First-principles data

PBE+D3(BJ) predicts that an atomically thin sheet of BiTeI (P3m1, trigonal) (2 ML) has a cleavage energy E$_{cl}$ of 0.32 J m-2.
SevenNet-0 (machine-learned potential) gives Co2CdSi (P4/mmm) a bulk elastic modulus of 186 GPa.
GGA-PBE gives ZrSiC$_2$ (P3m1, trigonal) (remark: doubtful: it includes the strain energy of another functional's geometry) a heat of formation of -0.07 eV/atom.
Measurements on GeS2 (I-42d) find a volume of 22.88 Å³/atom (diffraction). PET-OMAD-S+D3(BJ) (machine-learned potential) predicts that GeS$_2$ (P3$_2$21, trigonal) has an average volume per atom of 21.2 Å3/atom.
r²SCAN predicts that AlIn3Ga4As8 (P3m1) has a calculated E$_g$ of 0.15 eV.
Measurements on Ti (P63/mmc) find a work function of 4.14 eV (contact potential). GGA-PBEsol predicts that the (110) face-centered cubic Ti surface (5.7 Å thin film) has a work function φ of 3.41 eV.
WC gives an atomically thin sheet of GaS (biaxial strain ε$_∥$ = +1.2%) a calculated largest energy gap near the Fermi level of 1.921 eV and a calculated E$_{LUMO}$ − E$_{HOMO}$ of 1.921 eV.
In experiments on bulk MgCu2O3 (Pmmn), the band gap is 1.0 eV. GGA-PBE predicts that the (100) surface of MgCu2O3 (Pmmn) (8.1 Å film) has a calculated lowest direct bandgap of 0.259 eV.
GGA-PBE predicts that the (11-20) surface of hexagonal Li3P (P63/mmc) (8.5 Å film) has an EA of 3.00 eV.
GGA-PBEsol gives O-site N (site 5 of 6) in Zn$_5$MgO$_6$ (P3m1, trigonal) (doped with 5.56% nitrogen) a lattice parameter a of 3.238 Å, a c-axis length of 15.65 Å, an avg. dopant–NN distance (4 neighbors) of 1.928 Å and a change in average atomic volume of -0.114 %.
GGA-PBE gives a neutral Ba vacancy in Ba2ZrNbO6 (P4/mmm) (30-atom cell) a mean radial displacement of the defect's first coordination shell (positive outward) of 0.075 Å and a maximum atomic displacement in the host lattice of 0.145 Å.
revPBE gives Co-site Cu in NiPtCoRu (P4mm, tetragonal) (doped with 25% copper) (remark: doubtful) an electronic DOS in a window of about ±0.4 eV centered on the Fermi energy of 1.317 states/eV per atom, a M$_{tot}$ per cell of 2.972 μB and a maximum site-projected spin moment of 1.241 μB.